Computed values

We ran HSE06 hybrid DFT on In₅LiO₈ (F4̄3m, No. 216) and found that its calculated band gap is 2.47 eV. When MoAgBrCl₆ (P1, No. 1) is calculated with HSE06 hybrid DFT, the calculated band gap is 0.79 eV. When GaCd₂AgS₄ (I4̄2m, No. 121) is calculated with HSE06 hybrid DFT, the calculated band gap is 2.10 eV. When GaCd2AgS4 (Pmn21) is measured, the band gap is 2.28 eV (single crystal, 297 K, optical absorption edge). We ran HSE06 hybrid DFT on Sc₅SbSe₅ (C2/m, No. 12) and found that its calculated band gap is 0.00 eV. We ran r2SCAN meta-GGA on GaNi₁₂Hf₃ (P4/mmm, No. 123) and found that its calculated band gap is 0.00 eV. When Ga₄CoTh (Cmcm, No. 63) is calculated with r2SCAN meta-GGA, the calculated band gap is 0.00 eV. In experiments on it, the band gap is 0 eV (metallic, no gap). When CoMgCsH₆ (P312, No. 149) is calculated with r2SCAN meta-GGA, the calculated band gap is 2.59 eV. When AlHgIO₆ (P3̄1c, No. 163) is calculated with HSE06 hybrid DFT, the calculated band gap is 2.57 eV. When PbSn2Se3 (P-3m1) is calculated with HSE06 hybrid DFT, the calculated band gap is 0.00 eV. We ran HSE06 hybrid DFT on CuSm₂CsSe₄ (Cmcm, No. 63) (remark: 4f levels left out) and found that its calculated band gap is 1.62 eV. We ran HSE06 hybrid DFT on C22H22N4 (P-1) and found that its calculated band gap is 4.27 eV. We ran HSE06 hybrid DFT on C₁₆H₁₂CoO₆ (P2₁/c, No. 14) and found that its calculated band gap is 3.18 eV. We ran r2SCAN meta-GGA on AlCo₃ (P4/mmm, No. 123) and found that its calculated band gap is 0.00 eV. We ran HSE06 hybrid DFT on UCrOSe₂ (C2/m, No. 12) and found that its calculated band gap is 0.00 eV. When Na₂FrAsS₄ (I4̄2m, No. 121) is calculated with HSE06 hybrid DFT, the calculated band gap is 3.23 eV. We ran HSE06 hybrid DFT on RbCdSbBr6 (P312) and found that its calculated band gap is 3.69 eV.